Simulation summary

| Compound | Space group | System | measured | Functional | Remark | Theoretical E$_{g}$^dir [eV] |
|---|---|---|---|---|---|---|
| rhombohedral LaGaO$_{3}$ | - | under uniaxial strain of -2% in the [0001] direction | unstrained LaGaO3 (Pnma): band gap = 4.4 eV | PBEsol | - | 3.810 |
| CuInSiS$_{4}$ | No. 82 | +1% biaxial strain parallel to (001), zero out-of-plane strain | - | HSE06 | - | 2.773 |
| K$_{2}$PtF$_{4}$ | No. 123 | - | - | HSE06@PBE | - | 3.344 |
| Li$_{2}$YO$_{6}$I | No. 148 | at 8 GPa | - | mBEEF | - | 4.145 |
| KLiNb$_{2}$O$_{6}$ | No. 160 | - | - | HSE12s | - | 4.190 |
| TiSiO$_{4}$ | No. 65 | - | - | HISS | - | 3.466 |
| Cs2KAlCl6 | Fm-3m | - | - | rev-vdW-DF2 | - | 4.523 |
| Sc3BiSeTe5 | Cm | - | - | rVV10 | - | 0.692 |
| NaLi$_{3}$B$_{2}$F$_{10}$ | No. 12 | +1% biaxial strain parallel to (001), zero out-of-plane strain | - | BEEF-vdW | - | 7.245 |
| SrSiO$_{3}$ | No. 221 | at 15 GPa | - | HSE06 | - | 6.385 |
| InGa$_{4}$Sb$_{5}$ | No. 44 | fixed InAl$_{4}$Sb$_{5}$ cell | - | HSE06 | - | 0.430 |
| GaAl2BP4 | Pmm2 | - | - | RS-DDH | - | 1.591 |
| CsZnTlF$_{4}$ | No. 107 | under uniaxial strain of +3% in the [001] direction | - | HISS+SOC | - | 5.739 |
| K$_{2}$LiP | No. 160 | - | - | PBEsol | doubtful: two programs disagree under PBEsol | 0.342 |
| InAl4P4Sb | R3m | -3% uniaxial strain along [11-20] | - | r2SCAN | - | 0.940 |
| In$_{2}$PAs | No. 31 | - | - | HSE06 | - | 0.830 |
| MgZn2O3 | P3m1 | at 15 GPa | MgZn2O3 (alloy, P63mc): band gap = 3.99 eV (film, optical transmission) | PBE0 | - | 3.914 |
| ZrS$_{2}$ | No. 186 | -4.5% biaxial strain parallel to (0001), zero out-of-plane strain | - | RS-DDH | - | 2.017 |
| TlPbTeCl | No. 160 | - | - | DSH | - | 1.473 |
| BaIrRhO$_{6}$ | No. 149 | - | - | HSE06 | doubtful | 0.716 |
| Ba$_{2}$GaNbO$_{6}$ | No. 139 | fixed Sr$_{2}$GaNbO$_{6}$ cell | - | HSE06 | - | 5.094 |
| HfZrGe$_{2}$O$_{8}$ | No. 119 | +0.8% biaxial strain parallel to (100) | - | DD-r2SCANH | - | 7.304 |
| B$_{3}$GaAs$_{4}$ | No. 156 | - | - | r2SCAN+D4 | doubtful: the gap is so narrow that the bands may be crossed or inverted | 0.432 |
| Al$_{2}$PSb | No. 160 | at 4 GPa | - | PBEsol | doubtful: the gap is so narrow that the bands may be crossed or inverted | 0.527 |